Within WC, Ti2CdPb (Pmmm) ((001) plane strained biaxially by -1.5%) is found to have an atomic volume of 18.9 Å³ per atom.
Hf5As5O2 (C2/m) was studied in GGA-PBE, where its atomic volume equals 17.5 Å³ per atom.
Experimentally, LaZn2 (Imma) has a volume of 23.00 Å³/atom (diffraction). Within GGA-PBEsol, LaZn2 (Imma) is found to have an atomic volume of 21.1 Å³ per atom.
Within MACE-MPA-0 (machine-learned potential), Nb2TiVSi4 (Pmm2) (-1.2% uniaxial strain along [100]) (remark: doubtful: it relaxed to a cell whose proportions differ from the given one's by over 8%) is found to have an atomic volume of 14.9 Å³ per atom.
Measurements on Cu2O (Pn-3m) find a volume of 12.96 Å³/atom (diffraction). Cu2O (Pn-3m) was studied in r²SCAN, where its atomic volume equals 12.9 Å³ per atom.
Within r2SCAN+rVV10, LiNbSe3 (P4mm) is found to have an atomic volume of 29.0 Å³ per atom.
HfZr2GeO8 (P-4m2) was studied in MACE-MPA-0 (machine-learned potential), where its atomic volume equals 11.4 Å³ per atom.
In the lab, unstrained CrNbF6 (I4/mmm) shows a volume of 16.22 Å³/atom (293 K, diffraction). CrNbF6 (I4/mmm) ((001) plane strained biaxially by +3%) was studied in MACE-MPA-0+D3(BJ) (machine-learned potential), where its atomic volume equals 18.7 Å³ per atom.
BiIr2NbS8 (Pmn21) (+2% biaxial strain in the (001) plane) was studied in r2SCAN+D3(BJ), where its atomic volume equals 21.0 Å³ per atom.
Within SevenNet-0 (machine-learned potential), HfZrGe2O8 (I-4) (-1.5% biaxial strain in the (001) plane) is found to have an atomic volume of 10.5 Å³ per atom.
Within MACE-MPA-0 (machine-learned potential), KLaSn2O6 (P4/mmm) (under an applied pressure of 2.5 GPa) is found to have an atomic volume of 13.6 Å³ per atom.
Within PBE+D3(BJ), BiSb3Te6 (Cm) ((001) plane strained biaxially by -1%) is found to have an atomic volume of 31.1 Å³ per atom.